DFT results

At the AM05 level, tetragonal Cu₂InGaSe₄ (space group I4̄2m) (ε_[001] = +0.75%, uniaxial) shows an atomic volume of 23.6 Å^3/atom.

At the DFT (r2SCAN) level, Ca4Bi2O (space group I4/mmm) shows a density of 5.309 g cm⁻³, a nearest-neighbor distance averaged over all atoms of 2.714 Å, a unit cell dimension a of 4.744 Å, a c lattice constant of 16.52 Å and an average distance from the Bi site to its 9 nearest neighbors of 3.335 Å. Experimentally, it has a = 4.719 Å.

According to HSE06@PBE, cubic CsTlCl₃ (cesium thallium trichloride) (space group Fm3̄m) has a computed energy gap of 1.66 eV. In experiments on CsTlCl3 (perovskite), the optical gap is 2.5 eV (approximate value).

At the SevenNet-0 (machine-learned potential) level, SnMoS4 (space group Imma) (remark: without LO-TO splitting) shows a maximum zone-center phonon frequency (no LO-TO splitting) of 316 cm-1.

At the PET-OMat-S (machine-learned potential) level, CuPt-ordered InGaSb₂ ((0001) in-plane biaxial strain of +1.2%) shows an atomic volume of 33.9 Å^3/atom.

According to PW91, Ir (iridium) has an atomic volume of 14.5 Å^3/atom. As measured, it has a volume of 14.15 Å³/atom (diffraction).

At the DFT (PBEsol) level, monoclinic W₃Mo₅N₈ (space group C2/m) (ε_[001] = -1%, uniaxial) shows an atomic volume of 9.8 Å^3/atom.

According to DFT (PBE), orthorhombic Ni₃Ag₃Sn₂ (space group Pmm2) has a density of states within about 0.2 eV of the Fermi energy of 0.612 states/eV per atom.

According to DFT (PBE), trigonal K₂As₂SnS₆ (space group P3̄) has an E_f of -0.61 eV atom⁻¹.

According to DFT (PBE), hexagonal SnSiO₄ (space group P6₃) has a conduction-band effective mass of 0.57 m_e.

According to LAK, hexagonal CdHgPF (space group P6̄m2) has a density of states within about 0.2 eV of the Fermi energy of 0.120 states/eV per atom.

At the DFT (PBE) level, InAlSb2 (space group P-4m2) (+2.4% uniaxial strain along [001], other dimensions held) (remark: without LO-TO splitting) shows a maximum zone-center phonon frequency (no LO-TO splitting) of 294 cm-1.

According to DFT (r2SCAN), Tl (space group P63/mmc) (-0.5% biaxial strain in the (0001) plane) (remark: doubtful: the k-mesh, or the interpolation on it, may be too coarse; without LO-TO splitting) has a maximum zone-center phonon frequency (no LO-TO splitting) of 85 cm-1.

At the PET-OMat-S (machine-learned potential) level, rhombohedral ScTaPd₂Si₂ (space group R3m) shows a shear modulus (VRH average) of 48.42 GPa, an E_VRH of 130.3 GPa, an elastic modulus C11 of 218.2 GPa, an elastic modulus C12 of 109.5 GPa, an elastic modulus C13 of 95.52 GPa and an elastic modulus C33 of 224.0 GPa.

At the DFT (PBE) level, TaP (space group P-6m2) shows a density of 11.05 g cm⁻³, a nearest-neighbor distance averaged over all atoms of 2.541 Å, a unit cell dimension a of 3.320 Å, a c lattice constant of 3.337 Å and an average distance from the P site to its 6 nearest neighbors of 2.541 Å. Experiment gives TaP (NbAs type, I41md) a density of 10.9 g/cm³.

According to DFT (r2SCAN), orthorhombic Ba₂TiPbO₆ (space group Amm2) ((001) in-plane biaxial strain of +0.75%) has an atomic volume of 14.8 Å^3/atom.

At the rSCAN level, wurtzite ZnSe (space group P63mc) (started as wurtzite) shows a computed direct band gap of 1.892 eV. As measured, it has a band gap of 2.83 eV (wurtzite, 300 K).

At the GFN1-xTB (tight binding) level, SnGe (space group Pmm2) (-1% uniaxial strain along [010]) shows an atomic volume of 28.3 Å^3/atom.

According to GFN1-xTB (tight binding), rhombohedral SnSiGe₂ (space group R3m) has an atomic volume of 25.3 Å^3/atom.

At the PBE+D3(BJ) level, elpasolite (dipotassium sodium hexafluoroaluminate) (biaxially strained by +2% in the (111) plane, cell otherwise fixed) shows a conduction-band effective mass of 0.54 m_e.

According to DFT (PBE), rhombohedral AgInPI (space group R3m) has a density of states within about 0.2 eV of the Fermi energy of 0.291 states/eV per atom and a Fermi velocity averaged over the Fermi surface of 4.476 10⁵ m/s.

At the DFT (PBE) level, Cd2WMoO8 (space group P2) shows a computed energy gap of 2.47 eV.

At the RPBE level, a nanosheet of WMoSe₃Te (uniaxial strain of +1.5% in the sheet plane, transverse to the shortest primitive vector) shows a hole conductivity effective mass (directional harmonic mean) of 0.545 m_e.

At the DFT (PBEsol) level, Ge2HfSiN4O2 (space group P1) (+1% uniaxial strain along [010]) shows a conduction-band effective mass of 0.44 m_e.